Computed values

PBE+D3(BJ) gives SnMoS2Se2 in P3m1 (+0.8% biaxial strain in the (0001) plane) a volume of 21 Å³/atom. PET-OMat-S (machine-learned potential) gives Hf1 Ni1 Si4 Ti2 in Pm, monoclinic (-0.5% uniaxial strain along [001]) a volume of 15 Å³/atom. In the lab, unstrained Nb (Im-3m) shows a volume of 18.56 Å³/atom (diffraction). EAM (force field) predicts that Nb in Im-3m (-0.75% biaxial strain in the (001) plane) has a volume of 18 Å³/atom. r2SCAN meta-GGA gives Ca2 In2 O5 in Ima2, orthorhombic a volume of 14 Å³/atom. In experiments on Cr2 P1 (Imm2), the volume is 12.10 Å³/atom (diffraction). DFT (PBE) predicts that Cr2 P1 in I4₁/amd, tetragonal (remark: doubtful) has a volume of 13 Å³/atom. rev-vdW-DF2 gives Br3 Ge4 Sb3 in P2₁/m, monoclinic a volume of 29 Å³/atom. PET-OMat-S (machine-learned potential) gives Al1 Pb1 in R-3m, rhombohedral a volume of 26 Å³/atom. GFN1-xTB (tight binding) gives Mo4 S3 Se5 in Cm, monoclinic a volume of 19 Å³/atom. Experiment gives Cl4 K2 Pd1 (P4/mmm) a volume of 28.77 Å³/atom (diffraction). MACE-MPA-0 (machine-learned potential) gives Cl4 K2 Pd1 in I4/mmm, tetragonal a volume of 28 Å³/atom. PET-OMAD-S+D3(BJ) (machine-learned potential) gives I1 N1 Zn2 in P3m1, trigonal a volume of 18 Å³/atom. r2SCAN meta-GGA predicts that Hf1 O4 W1 in Cmmm, orthorhombic (-1% uniaxial strain along [001]) has a volume of 12 Å³/atom. Experiment gives RbZnF3 (P63/mmc) a volume of 14.50 Å³/atom (diffraction). DFT (PBEsol) gives cubic perovskite RbZnF₃ in Pm-3m, cubic a volume of 14 Å³/atom.